DFT results

Within MACE-MPA-0+D3(BJ) (machine-learned potential), CsPbAlCl6 (P312) is found to have a shear modulus (Hill average) of 4.23 GPa, a Young's modulus (Hill average) of 11.75 GPa, an elastic constant C11 of 27.16 GPa, an elastic constant C12 of 21.89 GPa, an elastic constant C13 of 12.56 GPa and an elastic constant C33 of 18.28 GPa.
monoclinic HfZrPtSe$_{3}$STe$_{2}$ (#8) was studied in vdW-DF, where its calculated band gap equals 0.2 eV.
Within GGA-PBEsol, C49 HfSi2 (Cmcm) (+1.5% biaxial strain in the (010) plane, other dimensions held) is found to have a density of states within about 0.2 eV of the Fermi level of 0.255 states/eV per atom, an energy relative to the unstrained cell of 8.089 meV/atom and a mean in-plane stress, positive in tension of 5.235 GPa.
Within r2SCAN meta-GGA, rock-salt SnTe (#225) is found to have a longitudinal speed of sound in a polycrystal of 3.665 km/s, a transverse speed of sound in a polycrystal of 2.204 km/s and an elastic Debye temperature of 227.8 K. As measured, it has a longitudinal speed of sound of 3.23 km/s (298 K), a transverse speed of sound of 1838 m/s and a Debye temperature of 132 K (cubic).
Within r²SCAN+D3(BJ), tetragonal MgCu$_{2}$SiS$_{4}$ (#121) (+1.5% biaxial strain parallel to (001)) is found to have a volume of 18 Å³ per atom. In the lab, unstrained MgCu2SiS4 (Pmn21) shows a volume of 18.83 Å³/atom (293 K, diffraction).
Within GGA-PBEsol, GaIn2Sb3 (P3m1) (remark: without LO-TO splitting) is found to have a highest zone-center phonon frequency of 204 cm⁻¹.
Within PBEsol+SOC, tetragonal TaPt (#129) (+3% (100) biaxial strain, out-of-plane dimension fixed) is found to have a density of states within about 0.2 eV of the Fermi level of 0.495 states/eV per atom and a mean Fermi velocity of 5.347 10⁵ m/s.
rhombohedral Na$_{7}$TaO$_{6}$ (#146) was studied in r2SCAN meta-GGA, where its volume equals 13 Å³ per atom.